DFT results

Crystal, Space group, System, Functional, Remark, Result, measured
LiBiCl2Br2, Cmmm, -, HSE06@PBE, -, theoretical maximum bandgap in the neighbourhood of the Fermi energy 3.506 eV; theoretical occupied-unoccupied gap 3.506 eV, -
Sn₂SSe₃, P2/m, -, PBE+D3(BJ), -, Se–neighbour distance averaged over the 3 closest atoms 2.719 angstrom, -
Ag₃Cd, P6₃/mmc, "neutral V_Cd defect, 24-atom cell", r²SCAN, -, average nearest-neighbor outward relaxation at the defect site -0.043 angstrom; largest displacement magnitude among host-lattice atoms 0.056 angstrom, -
(110)-oriented L10 PtZn surface, -, 14.2 Å film, revPBE, -, workfunction 4.53 eV, -
ε-InSe, -, "two-dimensional crystal, 1 layer", HSE06@PBE, -, ionisation energy 6.45 eV, -
(112̄0)-oriented BaCa₂Sb₂ surface, P3̄m1, 10.2 Å film, PBEsol, doubtful: it includes the strain energy of another functional's geometry, surface formation energy 0.70 J/m², -
ilmenite-type MnGeO₃, R3̄, "neutral Oᵢ defect, 40-atom cell, from the pure elements", PBEsol, -, formation energy E_f 2.11 eV, -
zinc-blende GaP, -, "neutral V_P defect, 32-atom cell", HSE06, -, theoretical maximum bandgap in the neighbourhood of the Fermi energy 1.522 eV; theoretical occupied-unoccupied gap 0.000 eV, "undoped GaP (zinc blende, F-43m): band gap = 2.34 eV (10 K)"
HgZnSe2, R3m, "(11-20) surface, 10.4 Å film", HSE06, -, theoretical bandgap 1.71 eV, -
(112̄0)-oriented CdZnTe₂ surface, P3m1, 4.5 Å film, PBE, -, surface formation energy 0.14 J/m², -
rock-salt LiCl, Fm-3m, "(001) surface, 7.7 Å film", PBE+D3, -, surface formation energy 0.37 J/m², -
(110)-oriented ZrTiO₄ surface, C2/m, 10.9 Å film, rigid-ion Morse (force field), -, surface formation energy 1.52 J/m², -
TiMoS₃Se, P3m1, "Sb_S defect (site 3 of 3), 1 in 12", PBE+D3(BJ), -, substitution energy E_sub 2.07 eV, -
In₃GaSb₄, P4̄3m, -, PBE, -, E_f -0.13 eV per atom, -
(101̄0)-oriented V₂C surface, P3̄m1, 9.9 Å film, PBE, -, DOS near EF (about ±0.2 eV) 0.819 states/eV per atom, -
(112̄0)-oriented Cd₂HgSeTe₂ surface, P3m1, 6.8 Å film, PBEsol, -, surface formation energy 0.25 J/m², -
ZrSe₃, P2₁/m, "neutral V_Zr defect, 32-atom cell, Se-rich", PET-OMAD-S (machine-learned potential), doubtful: it includes the strain energy of another functional's geometry, formation energy E_f 2.13 eV, -
SiGe₂N₄, I4̄2d, -, HSE06@PBE, -, theoretical bandgap 4.09 eV, -
monoclinic InGaO₃, C2/m, -, PBE, -, minimum nearest-neighbour distance 1.849 angstrom, -
IrSeTe, R3, -, PBE, -, length of lattice vector a 8.935 angstrom; unit cell dimension c 10.97 angstrom, -
SnSi5C6, P3m1, "neutral Sn-on-Si antisite (site 4 of 5), 48-atom cell, from the pure elements", LDA, doubtful: it includes the strain energy of another functional's geometry, formation energy E_f 2.49 eV, -
SbBr₃, R3̄, -, PBE0@PBE, -, theoretical smallest valence-to-conduction band gap at the same k-point 4.087 eV, -
TaWMo₂, Fm3̄m, "neutral Mo_Ta defect, 32-atom cell, from the pure elements", PBEsol, doubtful, formation energy E_f 0.35 eV, -
SiGe, Ama2, "(100) surface, 7.8 Å film, hydrogen-capped", PBE0@PBE, -, theoretical bandgap 2.42 eV, "Si0.5Ge0.5 (alloy, amorphous): optical gap = 1.43 eV (film, hydrogenated a-Si,Ge:H, about 50 at.% Ge, magnetron sputtered, Tauc plot)"